When Te2MoO9 in #164 (pressurized to 6 GPa) is calculated with GGA-PBE (remark: doubtful: the gap is so narrow that the bands may be inverted), the hole effective mass (harmonic mean over directions) is 1.297 m0.
We ran rev-vdW-DF2 on Sn2Ge2SeTe3 in #6 (-2.25% uniaxial deformation along [100]) and found that its a-axis lattice constant is 4.467 Å, its unit cell dimension b is 4.299 Å, its lattice constant c is 11.97 Å, its calculated density is 6.098 g/cm^3, its avg. NN distance rNN is 2.760 Å and its minimum first-shell distance around Se is 2.535 Å.
When Cd2ZnS2Se in #44 is calculated with GGA-PBEsol (remark: without LO-TO splitting), the top zone-centre optical mode is 307 cm-1.
When Cd2SeTe in #156 is calculated with GGA-PBEsol, the bulk modulus B0 is 46 GPa.
When Zr3Te4 in #166 is calculated with rev-vdW-DF2, the formation enthalpy is -0.64 eV/atom.
When Ca2HfO4 in #55 is calculated with r²SCAN, the hole effective mass (harmonic mean over directions) is 1.534 m0.
When Mn3AlC in #221 (AFM stacking of FM (111) layers) is calculated with TPSS (remark: doubtful: it includes the strain energy of another functional's geometry), the ΔE vs. FM start is 0.28 meV per Mn atom.
We ran rigid-ion Morse (force field) on CaAl2ZrO6 in #155 and found that its lowest optical phonon frequency at Γ (imaginary shown as negative) is -218.1 cm-1.
We ran MACE-MPA-0 (machine-learned potential) on ZrSiC2 in #156 and found that its average volume per atom is 13.5 Å3/atom.
When HZO in #115 is calculated with HSE06+D3(BJ), the theoretical energy band gap is 5.95 eV.
When Ti2TaVSi4 in #47 (+1.5% uniaxial deformation along [010]) is calculated with r²SCAN, the DOS within ~0.2 eV of EF is 0.474 states/eV per atom, the ΔE vs. the undeformed cell is 1.246 meV atom⁻¹ and the uniaxial stress σ (positive in tension) is 2.126 GPa.
Experimentally, Au (Fm-3m) has a volume of 16.96 Å³/atom (diffraction). When gold in #225 is calculated with GGA-PBEsol, the average volume per atom is 17.0 Å3/atom.
When TaW3Mo3 in #8 ((001) biaxial strain, ε∥ = +1%, ε⊥ = 0) is calculated with SevenNet-0 (machine-learned potential), the ΔE vs. the undeformed cell is 5.575 meV atom⁻¹ and the average in-plane stress (tensile positive) is 5.309 GPa.
In the lab, PtGe (Pnma) shows a formation enthalpy of -91 kJ/mol (by direct synthesis calorimetry). When MnP-type platinum monogermanide is calculated with GGA-PBE, the formation enthalpy is -0.46 eV/atom.
When ZnWO3 in #12 is calculated with GGA-PBE (remark: without LO-TO splitting), the top zone-centre optical mode is 733 cm-1.
We ran GGA-PBE on rock salt sodium iodide and found that its hole effective mass (harmonic mean over directions) is 0.812 m0.
We ran GGA-PBE on InGaTe2 in I222 (-1% biaxial strain in the (100) plane) and found that its ΔE vs. the undeformed cell is 0.988 meV atom⁻¹ and its average in-plane stress (tensile positive) is -0.409 GPa.
When LaV2BiO6 in #155 is calculated with CHGNet 0.3.0 (machine-learned potential) (remark: without LO-TO splitting), the top zone-centre optical mode is 689 cm-1.
When ZrNb2IrSi4 in Pm is calculated with optB88-vdW, the formation enthalpy is -0.42 eV/atom.
When Sm2CrAlO6 in P4/mmm (at 4.5 GPa) is calculated with PET-OMat-S (machine-learned potential), the average volume per atom is 10.8 Å3/atom.
When Co4MgGe in #187 is calculated with SevenNet-l3i5 (machine-learned potential), the formation enthalpy is 0.02 eV/atom.
We ran GGA-PBEsol on Fe2Co3Ni3 in #99 (uniaxial [110] strain of -2.25%, laterally clamped) (remark: doubtful) and found that its ΔE vs. the undeformed cell is 7.343 meV atom⁻¹.
Experimentally, unstrained AlN (P63mc) has a Poisson's ratio of 0.25 (ceramic, hot-pressed), a longitudinal speed of sound of 10.4 km/s and a Debye temperature of 1150 K (298 K). Experimentally, unstrained AlN (wurtzite, P63mc) has a C33 of 395 GPa, a C44 of 125 GPa (298 K) and a transverse speed of sound of 6333 m/s. When wurtzite AlN in P63mc (on the lattice of GaN) is calculated with GGA-PBEsol, the C33 is 307.4 GPa, the C44 is 103.0 GPa, the Poisson's ratio (Voigt–Reuss–Hill average) is 0.184, the longitudinal wave velocity of the polycrystalline aggregate is 9.982 km s⁻¹, the shear sound speed (polycrystalline) is 6.214 km s⁻¹ and the elastic-constant Debye temperature TD is 907.0 K.
When Ni8GeSi3 in #44 (pressurized to 6 GPa) is calculated with GGA-PBEsol, the average volume per atom is 10.6 Å3/atom.